Computed values

We ran DFT-r2SCAN on Mn5Co8Al3 (space group C2/m, no. 12) and found that its calculated band-gap energy is 0.00 eV. We ran r²SCAN+rVV10 on CsHg4Cl5 (space group Cm, no. 8) (remark: without LO-TO splitting) and found that its highest optical phonon frequency at Γ is 267 1/cm. When FeSc2CrN4 (space group C2, no. 5) is calculated with r²SCAN+rVV10, the density is 5.18 g/cm3, the decomposition energy (negative if stable) is 82 meV atom⁻¹ and the atomisation energy per atom is 5.87 eV atom⁻¹. When 2H-tantalum diselenide is calculated with r²SCAN+rVV10, the average volume per atom is 22.3 Å³/atom. Experimentally, TaSe2 (P63/mmc) has a volume of 21.58 Å³/atom (diffraction). We ran DFT-HSE06 on Ba2HgO2I2 (space group C2/m, no. 12) and found that its calculated band-gap energy is 4.20 eV. We ran r²SCAN+rVV10 on CsBe2As2 (space group I4/mmm, no. 139) and found that its formation energy is -0.42 eV atom⁻¹. We ran DFT-r2SCAN on ZrNiP (space group P63/mmc, no. 194) and found that its bulk modulus is 186 GPa. We ran r²SCAN+rVV10 on CaPm4S4 (space group P3m1, no. 156) and found that its density is 5.49 g/cm3, its decomposition energy (negative if stable) is 46 meV atom⁻¹ and its density of states at the Fermi energy is 0.31 per eV per atom.